First-principles data

GGA-PBEsol run on NaTlO (sodium thallium oxide) (space group P6_3mc, #186) finished: volume = 19.8 Å³ per atom
PBE+D3 run on ordered Ge0.5Si0.5S2 (space group I-4, #82), +3% uniaxial strain along [001], other dimensions held finished: energy relative to the unstrained cell = 3.041 meV/atom, uniaxial stress, positive in tension = 1.492 GPa
GGA-PBE run on ordered Bi2S1.5Se1.5, 2D sheet finished: electron affinity = 5.23 eV
GGA-PBE run on ordered In0.875Ga0.125 (space group Cmmm, #65) finished: density of states within about 0.2 eV of the Fermi level = 0.457 states/eV per atom
GGA-PBEsol run on GeSi5 (space group Cm, #8), -1.2% biaxial strain in the (001) plane finished: energy relative to the unstrained cell = 3.789 meV/atom, mean in-plane stress, positive in tension = -2.335 GPa
r2SCAN+D3(BJ) run on GeNa2O3 (space group Cmc2_1, #36), +2.25% biaxial strain in the (001) plane finished: mean electron effective mass = 0.43 electron masses
r2SCAN+D3(BJ) run on GaN5O14 (space group I-4, #82) finished: lattice constant a = 9.183 Å, lattice constant c = 5.752 Å, density = 2.490 g/cm³, mean distance to the nearest neighbour = 1.266 Å, shortest distance from Ga to its first shell of neighbours = 1.882 Å, longest distance from Ga to its first shell of neighbours = 1.882 Å [experiment: a = 9.277, c = 6.115 Å (single crystal, 298 K, single-crystal X-ray diffraction)]
RPBE+SOC run on rock-salt ZrN (space group Fm-3m) finished: bulk modulus = 238 GPa [experiment: bulk modulus 248 GPa]
GGA-PBEsol run on HfZr2GeO8 (space group P-4m2) finished: density = 7.194 g/cm³, mean distance to the nearest neighbour = 2.008 Å, lattice constant a = 3.513 Å, lattice constant c = 10.51 Å, mean distance from the Ge site to its 4 nearest neighbours = 1.965 Å
optB88-vdW run on Rh-Ru-Al compound RhRu2Al6 (space group C2/m, #12), at 15 GPa finished: volume = 15.7 Å³ per atom
rSCAN run on S3Se5SnW3 (space group P3m1, #156) finished: calculated band gap = 0.00 eV
LDA run on La2RuCoO6 (lanthanum ruthenium cobalt oxide) (space group Fm-3m, #225) finished: density = 7.872 g/cm³, mean distance to the nearest neighbour = 2.057 Å, lattice constant a = 7.665 Å, mean distance from the Co site to its 6 nearest neighbours = 1.886 Å
r²SCAN run on bcc Fe finished: volume = 11.7 Å³ per atom [experiment: volume 11.64 Å³/atom (10 K, diffraction)]
PET-OMat-S (machine-learned potential) run on Sc2TaNbN4 (space group P-6m2) finished: formation energy = -1.69 eV per atom
AM05 run on Zr4C3N (space group R-3m), -1.6% biaxial strain in the (10-10) plane finished: density of states within about 0.2 eV of the Fermi level = 0.160 states/eV per atom
r²SCAN run on V2Se5 (vanadium selenide) (space group I4/mmm, #139), at 1.5 GPa finished: density of states within about 0.2 eV of the Fermi level = 0.692 states/eV per atom
LDA run on ordered Ta0.5Nb0.5As0.5P0.5 (space group Cm, #8) finished: calculated band gap = 0.00 eV
GGA-PBEsol run on MgIn2TiS6 (space group R3) (remark: without LO-TO splitting) finished: highest zone-center phonon frequency = 343 cm⁻¹
GGA-PBE run on SrFe2HfO6 (strontium iron hafnium oxide) (space group R3, #146) finished: formation energy = -2.26 eV per atom
LDA run on GeSb2Se4 (space group R-3m, #166) (remark: without LO-TO splitting) finished: highest zone-center phonon frequency = 199 cm⁻¹
GGA-PBE run on MoVS4 (molybdenum vanadium sulfide) (space group P-6m2, #187) finished: net magnetic moment = 0.12 μB per atom
PET-MAD-S 1.6 (machine-learned potential) run on In6N5Sb (space group Cm, #8) finished: volume = 18.0 Å³ per atom
PBE+U run on TlCr3F10 (space group Fm-3m) finished: lattice constant a = 10.91 Å
GGA-PBE run on V2CoNiSi8 (vanadium cobalt nickel silicide) (space group R3m, #160), +2% biaxial strain in the (0001) plane finished: lattice constant a = 3.723 Å, lattice constant c = 43.51 Å, density = 4.237 g/cm³, mean distance to the nearest neighbour = 2.367 Å, shortest distance from V to its first shell of neighbours = 2.519 Å, longest distance from V to its first shell of neighbours = 2.685 Å